Calculated properties

| Compound | Symmetry | Case | Theory | Remark | Highest optical phonon frequency at Γ [cm^-1] | observed |
|---|---|---|---|---|---|---|
| InGaAsSb | R3m | - | PET-OMat-S (machine-learned potential) | without LO-TO splitting | 228 | - |
| Mn4PtNi5 | P4/mmm, #123 | - | PET-OMat-S (machine-learned potential) | without LO-TO splitting | 251 | - |
| SrHfO3 (strontium hafnium oxide) | R3m, #160 | - | PET-MAD-S 1.6+D3(BJ) (machine-learned potential) | without LO-TO splitting | 600 | - |
| SnGeO4 | Cmmm | +3% biaxial strain in the (010) plane, other dimensions held | CHGNet 0.3.0 (machine-learned potential) | without LO-TO splitting | 673 | - |
| V2SeS | Imm2, #44 | - | PET-MAD-S 1.6 (machine-learned potential) | without LO-TO splitting | 339 | - |
| Sn3PtS7Se | R3m, #160 | [0001] axis strained by +1%, remaining dimensions unchanged | PBEsol | without LO-TO splitting | 334 | - |
| Si2GeSn | Pmm2 | +4.5% shear strain between [100] and [001] | PET-MAD-S 1.6 (machine-learned potential) | without LO-TO splitting | 458 | - |
| hexagonal InGaO3 | P63/mmc, #194 | - | PBEsol | without LO-TO splitting | 648 | - |
| GeSe (germanium monoselenide) | - | 2D sheet, biaxial strain ε∥ = +0.5% | PBEsol | without LO-TO splitting | 239 | - |
| AlGa3P4 | P-43m, #215 | - | PET-OMat-S (machine-learned potential) | without LO-TO splitting | 418 | - |
| MgIn3 | P4/mmm | started as P4/mmm | PBE | without LO-TO splitting | 175 | - |
| tetradymite-type Sb2SeTe2 | - | biaxially strained by +3% in the (0001) plane | MACE-MPA-0+D3(BJ) (machine-learned potential) | without LO-TO splitting | 170 | unstrained Sb2SeTe2 (rhombohedral tetradymite-type, R-3m): highest zone-centre phonon 168 cm⁻¹ (300 K, polarised micro-Raman) |
| Ba2ZrSnO6 | P4/mmm, #123 | - | PBE | without LO-TO splitting | 719 | - |
| IrRuNi2Si4 | Pm, #6 | - | PET-OMat-S (machine-learned potential) | without LO-TO splitting | 417 | - |
| ScInN2 | P4/mmm | +2% uniaxial strain along [001] | SevenNet-0 (machine-learned potential) | without LO-TO splitting | 425 | - |
| Al2NP | P-6m2, #187 | - | PET-MAD-S 1.6+D3(BJ) (machine-learned potential) | without LO-TO splitting | 755 | - |
| BaMgCd2O4 | P4/mmm, #123 | - | MACE-MPA-0 (machine-learned potential) | without LO-TO splitting | 563 | - |
| ZrTi2VO8 | Cmm2, #35 | - | PET-OMat-S (machine-learned potential) | without LO-TO splitting | 763 | - |
| cubic PbHfO3 | Pm-3m | - | PBEsol | without LO-TO splitting | 580 | - |
| ZnGeN2 | P3m1 | +0.8% uniaxial strain along [11-20] | PBE | without LO-TO splitting | 739 | unstrained ZnGeN2 (Pna21): highest zone-centre phonon 785.9 cm⁻¹ (single crystal, polarized micro-Raman) |
| Cu2AuAl | Fm-3m, #225 | - | EAM (force field) | without LO-TO splitting | 237 | - |
| V4In2BO | P-3m1 | - | PET-OMat-S (machine-learned potential) | doubtful: it relaxed to a cell whose proportions differ from the given one's by over 8%; without LO-TO splitting | 670 | - |
| zircon-type yttrium orthophosphate | - | +4.5% shear deformation between [100] and [001] | PET-MAD-S 1.6 (machine-learned potential) | without LO-TO splitting | 1020 | unstrained YPO4 (I41/amd): highest zone-centre phonon 1056 cm⁻¹ (295 K, micro-Raman) |
| TaRhRu2 | P4/mmm | - | PBEsol | without LO-TO splitting | 218 | - |